First-principles data

GaNSc3 [#221]; DFT-r2SCAN; lowest principal value of ρ_e-ph at room temperature from r2SCAN with any correction for spin-orbit interaction: 22.03 micro-ohm cm
pyrochlore Nd2O7Sn2; r2SCANh (remark: 4f levels left out); theoretical energy band gap: 4.45 eV; vs experiment: band gap = 3.5 eV (pyrochlore)
Zr3GeC [Cmcm]; DFT-r2SCAN; mass density: 6.79 g cm⁻³; signed distance to the hull of all other phases (positive above): 0 meV per atom; E_coh per atom: 6.62 eV atom⁻¹; total DOS at the Fermi energy: 0.49 per eV per atom
β-C2NiO4; r2SCAN+U; r²SCAN+U fraction of the positive part of CTE(300 K) compensated by modes with γ_i < 0: 0.00 %; Young's modulus × (r2SCAN+U average linear CTE at room temperature)²: 36.7 J/(m³ K²)
Al2GeMgN4(103) surface [#121]; DFT-r2SCAN; surface energy: 2.61 J/m^2
CrO6TaTi [#102]; r2SCAN+U; mass density: 6.48 g cm⁻³; signed distance to the hull of all other phases (positive above): -1 meV per atom
SrAu4Zn6 [P-6m2]; the Boltzmann equation for a metal (r2SCAN, scaled by Ziman's formula, with PBEsol's spin-orbit correction); ρ_ph(77 K) from Ziman's formula (r2SCAN, with any SOC correction): 5.08 micro-ohm cm
C2O3Sc6 [#12]; phonons alone in r2SCAN, at 300 K; electron λ_mfp (300 K, r2SCAN): 8.6 nm
CuLiO [#139]; DFT-r2SCAN; mass density: 4.26 g cm⁻³; E_coh per atom: 4.07 eV atom⁻¹
HfSeI [Pmmn]; DFT-r2SCAN; minimum plasma frequency over polarization directions: 0.51 eV; median-to-maximum ratio of the plasma frequencies along the three principal axes: 0.60; solar absorptance of a flat surface: 60 %; visible light transmission (VLT) at 10 nm film thickness: 70 %; plasmonic figure of merit −ε′/ε″ at 633 nm: 0.00; optical reflectance for 633 nm light: 22 %
LiPbI3 [Cmc21]; HSE06+D3; atomic volume: 37.5 Å³ per atom
Bi3InO7 [#20]; the Bethe-Salpeter equation for an X-ray absorption spectrum (on r2SCAN's bands) (remark: at one of O's 5 sites); σ_abs at the first O K-edge XAS peak (BSE): 1.48 Mb
Be2PtTa2(310) surface [#127]; DFT-r2SCAN; WF: 4.59 eV
Ag6F12Tl [#148]; DFT-r2SCAN; K_0: 65 GPa
Ir2NiSc4 [#139]; DFT-r2SCAN; G: 52 GPa; Young modulus: 134 GPa
hexagonal Ga2S3 [P61]; r2SCANh; atomic volume: 21.9 Å³ per atom; vs experiment: Ga2S3 (Cc): volume = 21.34 Å³/atom (294 K, diffraction)
Co7Fe3 [#12]; DFT-r2SCAN; hyperbolic bandwidth: 0.00 eV; C* (CIE L*C*h): 1; CIE L*: 77; CIELAB red–green component: 1; color coordinate b*: 0.0; minimum plasma frequency over polarization directions: 7.20 eV
Sr3Al2O6 [I4/mmm]; DFT-r2SCAN; κ_L along a at room temperature (BTE, r2SCAN): 10.19 W m⁻¹ K⁻¹; b-axis κ_l at room temperature obtained by solving the BTE with the r²SCAN functional: 10.19 W m⁻¹ K⁻¹; phonon thermal conductivity along the c axis at room temperature from r2SCAN Boltzmann transport calculations: 6.32 W m⁻¹ K⁻¹; phonon mean-free-path at a normalised accumulated thermal conductivity of 0.5 at room temperature (Peierls–Boltzmann equation, r²SCAN): 19.8 nm; κ_L (avg., isotopically pure, 300 K, r2SCAN-BTE): 8.93 W m⁻¹ K⁻¹; r2SCAN BTE 4ph share of heat-carrying phonon scattering at room temperature: 4.6 %
Co5GeMn6 [#47]; DFT-r2SCAN; K_0: 159 GPa
Cd5S4Te [#119]; r2SCAN's bands fitted to HSE06's (with spin-orbit coupling); SOC-included HSE06 gap of the input bands: 1.21 eV
Ge4InLi2Y4(100) surface [#12]; DFT-r2SCAN; surface energy: 1.04 J/m^2
Ag3InZn [#11]; phonons alone in r2SCAN, at 300 K; electron λ_mfp (300 K, r2SCAN): 15.4 nm
CuPb3Zr5 [#193]; DFT-r2SCAN; atomic volume: 21.9 Å³ per atom
BaGe2O5 [#64]; strained cells' levels (r2SCAN, without spin-orbit coupling); deformation potential Ξ of the conduction band: 7.7 eV